Compound & Symmetry & System & Theory & Remark & Result & experiment \\
\hline
HfTiO4 & C2/m & (110) surface, 3.6 Å film & PBE+U & - & electron affinity 3.24 eV & - \\
orthorhombic K$_{4}$NaCl$_{5}$ & Immm & (010)-oriented surface, 6.2 Å thick film & LDA & - & electron affinity 1.66 eV & - \\
Co2CrSi & Fm-3m & Ga substituting for Si, 1 in 8 & PBE & - & DOS near E$_{F}$ (about ±0.4 eV) 0.637 states/eV per atom; total magnetic moment per cell 31 μB; maximum spin magnetic moment on a single atom 1.931 μB & - \\
alpha-titanium(III) oxide & - & - & SevenNet-l3i5 (machine-learned potential) & - & ΔE$_{f}$ -2.91 eV per atom & formation enthalpy = -375.5 kcal/mol, or -3.257 eV/atom (Cr2O3 type, 298 K) \\
gallium arsenide & - & (110)-oriented surface, 4.1 Å thick film & r²SCAN & doubtful: it includes the strain energy of another functional's geometry & specific surface energy 0.57 J m-2 & surface energy = 0.86 J/m² (zinc-blende, (110) face) \\
monoclinic LiSc & C2/m & - & optB86b-vdW & - & DOS near E$_{F}$ (about ±0.4 eV) 1.328 states/eV per atom & - \\
monoclinic NiCuSe$_{2}$S$_{2}$ & P2/m & (110)-oriented surface, 8.7 Å thick film & PBEsol & - & DOS near E$_{F}$ (about ±0.2 eV) 0.585 states/eV per atom & - \\
hexagonal aluminum monoxycarbide & P-6m2 & neutral $\mathrm{V_{Al}}$ defect (next to 3 C and 2 O), 32-atom cell, chemical potentials of the pure elements & SevenNet-0 (machine-learned potential) & - & E$_{form}$ 4.68 eV & - \\
trigonal In$_{2}$AlSb$_{2}$As & P3m1 & (11-20)-oriented surface, 8.9 Å thick film & PBEsol & - & calculated E$_{gap}$ 0.86 eV & - \\
rhombohedral AsSbSeTe$_{2}$ & R3m & free-standing 2D crystal, layer count 1 & LDA & - & calculated direct band gap 0.857 eV & - \\
tetragonal YSc$_{2}$InN$_{4}$ & I-4m2 & (100)-oriented surface, 11.6 Å thick film & HSE06 & - & calculated direct band gap 1.959 eV & - \\
tetragonal Cu$_{2}$As & P4/nmm & - & PBEsol & - & lattice parameter along the a axis 3.750 angstrom; c-axis lattice parameter 5.855 angstrom & a = 3.788, c = 5.942 Å \\
orthorhombic WMoTe$_{4}$ & Pmma & - & rev-vdW-DF2 & doubtful & hole conductivity effective mass (directional harmonic mean) 1.552 mₑ & - \\
orthorhombic tin monoxide & Pnma & free-standing 2D crystal, 2-layer & HSE06 & - & calculated direct band gap 3.283 eV & bulk SnO (P4/nmm): smallest direct gap = 2.5 eV \\
tetragonal Au$_{3}$CuIn$_{2}$ & P4mm & - & r2SCAN+D4 & doubtful: it includes the strain energy of another functional's geometry & ΔE$_{f}$ -0.12 eV per atom & - \\
trigonal HfTi$_{2}$Si$_{3}$C$_{6}$ & P31m & neutral $\mathrm{V_{Ti}}$ defect, 36-atom cell, chemical potentials of the pure elements & PET-OMat-S (machine-learned potential) & - & E$_{form}$ 7.15 eV & - \\
triclinic SiGe$_{2}$N$_{4}$ & P1 & - & PBEsol & - & lattice parameter along the a axis 5.865 angstrom; b-axis lattice constant 8.088 angstrom; c-axis lattice parameter 8.097 angstrom & - \\
GeSi7 & P1 & neutral Si vacancy (site 3 of 7), 32-atom cell, Ge-rich & PET-OMAD-S (machine-learned potential) & - & E$_{form}$ 2.93 eV & - \\
BiSbSeTe2 & C2/m & sheet, 2 layers & PBE+D3(BJ) & - & cleaving energy 0.44 J m-2 & - \\
zircon-type lutetium arsenate & - & $\mathrm{Mo_{As}}$ defect, substituted fraction x = 1/8 & PBEsol & doubtful & maximum spin magnetic moment on a single atom 0.395 μB & - \\
monoclinic SnGeO$_{4}$ & P2$_{1}$/c & $\mathrm{In_{Sn}}$ defect, doped with 25% indium & PBE & - & lattice parameter along the a axis 5.570 angstrom; b-axis lattice constant 4.703 angstrom; c-axis lattice parameter 5.564 angstrom; avg. dopant–NN distance (6 neighbors) 2.144 angstrom; ΔV/V (per-atom volumes) 1.135 % & - \\
hexagonal Hg$_{3}$AsSe$_{4}$I & P6$_{3}$mc & - & PBE+D3(BJ) & - & lattice parameter along the a axis 7.807 angstrom; c-axis lattice parameter 9.756 angstrom; density ρ 7.220 g/cm³; average nearest-neighbor distance 2.598 angstrom; average spacing between neighboring layers 4.878 angstrom & a = 7.705, c = 10.001 Å (single crystal, 293 K, single-crystal X-ray diffraction) \\
hexagonal Ta$_{3}$NbSe$_{8}$ & P-6m2 & - & LDA & - & DOS near E$_{F}$ (about ±0.4 eV) 0.553 states/eV per atom & - \\
Cu3Au-type PtNi$_{3}$ & - & (111)-oriented surface, 8.4 Å thick film & MACE-MPA-0 (machine-learned potential) & - & specific surface energy 1.86 J m-2 & - \\
orthorhombic Li$_{2}$Sr$_{2}$CTe & Pmn2$_{1}$ & (100)-oriented surface, 8.2 Å thick film & LDA & doubtful: it includes the strain energy of another functional's geometry & specific surface energy 0.54 J m-2 & - \\
orthorhombic Ga$_{2}$Al$_{2}$AsP$_{3}$ & Fmm2 & - & GFN1-xTB (tight binding) & - & B$_{0}$ 62 GPa & - \\
monoclinic MgCd$_{3}$Zn$_{4}$O$_{8}$ & Cm & neutral $\mathrm{V_{Zn}}$ defect (site 1 of 3), 32-atom cell, chemical potentials of the pure elements & r2SCAN+rVV10 & doubtful: it includes the strain energy of another functional's geometry & E$_{form}$ 6.27 eV & - \\
trigonal NbReSi & P31m & $\mathrm{Al_{Si}}$ defect (6-fold site), substituted fraction x = 1/9 & r2SCAN+SOC & doubtful: it includes the strain energy of another functional's geometry & energy of substitution 0.67 eV & - \\
MgPb & Pmma & - & PBEsol & - & average electron speed at the Fermi level 11.45 10⁵ m/s & - \\
rhombohedral Ga$_{2}$Al$_{3}$As$_{5}$ & R3m & (11-20)-oriented surface, 8.1 Å thick film & HSE06 & - & calculated direct band gap 2.189 eV & - \\
tetragonal HfZrC$_{2}$ & P4/mmm & (110)-oriented surface, 4.7 Å thick film & r2SCAN+SOC & doubtful & DOS near E$_{F}$ (about ±0.2 eV) 0.065 states/eV per atom & - \\
VSnS2Se2 & Pm & sheet, 2 layers & PBE+D3(BJ) & - & cleaving energy 0.46 J m-2 & - \\